crystal, symmetry, case, functional, remark, formation energy per atom [eV/atom], expt.
Al2AsBi, No. 156, -, PET-OMat-S (machine-learned potential), -, -0.12, -
PbSi4C4Sn, No. 156, -, DFT-PBE, -, 0.29, -
In2Te3, No. 9, -, vdW-DF-cx, -, -0.27, "In2Te3 (cubic, F-43m): formation enthalpy -191 kJ/mol"
GaInAsSb, No. 156, -, PBE+D3, -, -0.21, -
ZrTaSi4, No. 51, -, DFT-PBE, doubtful: it includes the strain energy of another functional's geometry, -0.44, -
cubic perovskite PbTiO3, -, Pmmm prior to relaxation, SCAN, doubtful: it includes the strain energy of another functional's geometry, -2.55, "PbTiO3 (P4mm): formation enthalpy -1194 kJ/mol (298 K, Kubaschewski's thermochemical tables)"
MnGeP3, No. 62, -, DFT-PBE, -, -0.14, -
GaSbBN3, No. 156, -, PET-OMAD-S (machine-learned potential), -, 0.05, -
YIn2N3, No. 164, -, PET-MAD-S 1.6 (machine-learned potential), -, -0.65, -
RuPtCu2Al8, No. 21, -, MACE-MPA-0 (machine-learned potential), -, -0.43, -
GaSb3As4, No. 160, -, MACE-MPA-0 (machine-learned potential), -, 0.03, -
SnO2, P3221, -, rSCAN, doubtful: it includes the strain energy of another functional's geometry, -1.48, "SnO2 (tetragonal, P42/mnm): formation enthalpy -577.63 kJ/mol (298 K)"
HfV3Nb2N6, P3m1, -, DFT-PBE, doubtful: it includes the strain energy of another functional's geometry, -1.12, -
In4B4As3Bi5, Pmm2, -, PBE+D3(BJ), doubtful: it includes the strain energy of another functional's geometry, 0.47, -
Cd2Mn2PAs, No. 99, -, DFT-PBE, -, -0.11, -
Ti2P3I3, Pm, -, PBE+D3(BJ), -, -0.55, -